According to r2SCAN, O3-potassium chromium disulfide (under biaxial strain of -2.4% in the (0001) plane) has a largest spin moment on one atom of 3.057 μB, an energy relative to the unstrained cell of 10.66 meV/atom and a mean in-plane stress, positive in tension of -3.537 GPa. In the lab, unstrained KCrS2 (R-3m) shows an ordered moment of 3.04 μB (for Cr, by neutron scattering).
According to r2SCAN, VNaO2F2 (P21/m) has a largest spin moment on one atom of 0.000 μB.
At the LDA level, MnCl2 (manganese chloride) (C2/m) (under biaxial strain of -1.2% in the (001) plane) shows a largest spin moment on one atom of 4.457 μB.
According to r2SCANh, MnMgTe2 (P-4m2) has a largest spin moment on one atom of 4.446 μB.
At the r2SCAN level, MoCrBiO6 (P42nm) shows a largest spin moment on one atom of 2.840 μB.
According to PBE, MoFeNi (P21/m) has a largest spin moment on one atom of 1.810 μB.
At the r2SCAN level, AlBiFe2O6 (R3) (on the lattice of TiBiFe2O6) shows a largest spin moment on one atom of 3.977 μB.
According to HSE06, LiMnPO4 (lithium manganese phosphate) (Pnma) (remark: not the ground state) has a largest spin moment on one atom of 4.601 μB. In experiments on it, the ordered moment is 4.29 μB (for Mn).
At the PBEsol level, a sheet of CrPS4 (chromium thiophosphate) shows a largest spin moment on one atom of 2.608 μB.
According to PBE, Sb2RuFeO6 (C2/m) (P = 10 GPa) (remark: doubtful) has a largest spin moment on one atom of 1.960 μB.
According to PBEsol, CuCrS2 (copper chromium disulfide) (R3m) has a largest spin moment on one atom of 2.816 μB. Experimentally, it has an ordered moment of 2.37 μB (for Cr, by neutron diffraction).
At the PBE+U level, RhVCa3O6 (R-3c) shows a largest spin moment on one atom of 1.890 μB.
According to r2SCAN, KV4Ni3O12 (R-3) has a largest spin moment on one atom of 1.630 μB.
At the PBEsol level, CdFe2SiO6 (P-3m1) (remark: doubtful) shows a largest spin moment on one atom of 2.828 μB.
At the r2SCAN level, Ca4CrRe2O12 (R-3m) shows a largest spin moment on one atom of 2.570 μB.
According to HSE06, VSe (vanadium monoselenide) (Cmcm) (under biaxial strain of +3% in the (001) plane) has a largest spin moment on one atom of 2.376 μB.